DFT results

Compound	Symmetry	Case	Method	Remark	Result	experiment
RbAu2PSe4	I222	-	HSE06 hybrid DFT	-	volume per atom 30.9 Å^3/atom	-
3R-niobium(IV) selenide	-	-	r2SCAN+D3(BJ)	-	volume per atom 22.0 Å^3/atom	volume 21.62 Å³/atom (diffraction)
SrRu2O6	P-31m	-	PBEsol+DMFT	-	long-time d-shell moment in the paramagnet (maximum over sites) 0.784 Bohr magnetons; largest unscreened (instantaneous) d-shell local moment 1.857 Bohr magnetons; quasiparticle mass renormalisation 1.921	-
chalcopyrite copper aluminum sulfide	-	-	DFT (PBEsol)	without LO-TO splitting	top zone-centre optical mode 436 cm⁻¹	highest zone-centre phonon 446 cm⁻¹ (single crystal, 300 K, Raman scattering)
Zr4Si2CN	P-3m1	on the lattice of Ti4Si2CN	DFT (PBEsol)	-	average nearest-neighbor distance 2.246 Å; average Zr-site bond length (3 nearest neighbors) 2.133 Å	-
SrCaPb2TeSeS2	Pm	-	HSEsol	doubtful: it includes the strain energy of another functional's geometry	SrCaPb2TeS3–SrCaPb2TeSe3 mixing energy (Pm endmembers as reference) -9.238 meV per atom	-
ordered Mg0.75Zn0.25O	C2/m	+0.8% biaxial strain in the (010) plane	r2SCAN meta-GGA	-	a 9.962 Å; b 2.971 Å; c-axis length 5.204 Å; D_calc 4.430 g/cc; average nearest-neighbor distance 2.106 Å; minimum first-shell coordination distance d_min of O 2.097 Å	-
Rb4HCl3	Cmmm	at 4 GPa	DFT (PBEsol)	without LO-TO splitting	top zone-centre optical mode 616 cm⁻¹	-
KNaCdSiS2Se2	P1	-	DFT (PBEsol)	-	average electron effective mass 0.22 mₑ	-
Cs2NaAlH6	Fm-3m	-	LDA (VWN)	-	theoretical lowest direct bandgap 2.263 eV	-
YPdAs	P6_3mc	-	HSE06 hybrid DFT	doubtful: it includes the strain energy of another functional's geometry	heat of formation -1.43 eV/atom	-
La2Co3Ge	R-3m	-	DFT (PBEsol)	-	elastic modulus C33 208.3 GPa; elastic modulus C44 5.59 GPa; polycrystalline Poisson's ratio ν (Hill average) 0.405	-